Calculated properties

Compound	Symmetry	System	Theory	Remark	Result	experiment
CaSn2	P21/m	-	r2SCAN+SOC	-	density of states within about 0.4 eV of the Fermi level 0.509 states/eV per atom	-
potassium lanthanum sulfide (KLaS2)	No. 166	-1.5% uniaxial strain along [1-100]	SOGGA	-	volume 27.7 Å³ per atom	unstrained KLaS2 (R-3m): volume 28.79 Å³/atom (300 K, diffraction)
RuCo2NiSi8	P4/mmm	+1% biaxial strain in the (001) plane	GFN1-xTB (tight binding)	doubtful: it relaxed to a cell whose proportions differ from the given one's by over 8%	volume 14.7 Å³ per atom	-
Mo5Lu	No. 123	on the lattice of LaMo5	DFT-PBEsol	without LO-TO splitting	highest zone-center phonon frequency 237 cm⁻¹	-